Co2FeGe [P4/mmm] | r²SCAN | enthalpy of formation -0.15 eV atom⁻¹ [measured: Co2FeGe (Fm-3m): formation enthalpy = -0.12 eV per atom (give or take 0.022, at 298 K, by direct synthesis calorimetry)]
CaAg5In [Pnma] | r²SCAN | crystallographic density D_x 8.02 g/cm^3 | E_compound − E_competing phases 10 meV per atom | atomization energy per atom 2.88 eV atom⁻¹ | density of states at the Fermi level 0.33 per eV per atom
B6Hf2Ni21 [Fm-3m] | GGA-PBEsol | average volume per atom 9.8 Å^3/atom
K2Se [Pnma] | r2SCAN+rVV10 | enthalpy of formation -1.29 eV atom⁻¹ [measured: K2Se (Fm-3m): formation enthalpy = -372.6 kJ/mol]
Ag2CdS3SiTe [Cm] | r²SCAN | r2SCAN-calculated ε_inf 6.68
NbSe3 [P21/m], (10-1) surface | r2SCAN+rVV10 | specific surface energy 0.15 J/m²
(001) O3SiSr surface [P-1] | r2SCAN+rVV10 | EA (semi-local DFT) 0.88 eV | semilocal ionization energy 6.00 eV
ordered Mg0.5Cd0.5SnP2 [I-4] | HSE06+D3 | computed min. direct gap 1.92 eV | computed energy gap including spin-orbit interaction 1.90 eV | crystallographic density D_x 4.27 g/cm^3 | E_compound − E_competing phases 10 meV per atom
ordered Sr0.75Ca0.25O [Pm-3m], S interstitial | r2SCAN, against HSE06's band edges | defect donor level below the conduction band edge 3.41 eV | defect acceptor level above the valence band edge 3.23 eV | depth of the deepest CTL from the closest band edge 1.63 eV
Dy6O12W [R-3] | r²SCAN (remark: 4f moments left out) | magnetic moment per atom 0.00 μB per atom
(111) half-Heusler PtSnTi surface [F-43m] | HSE06, as a correction to r2SCAN+rVV10 (remark: from the mean of two faces 0.5 eV apart) | HSE06 ionization potential 4.39 eV | depth of the HSE06 conduction band minimum below the vacuum level 3.08 eV
BeCa2N2 [P2_1/c] | r²SCAN | computed min. direct gap 2.53 eV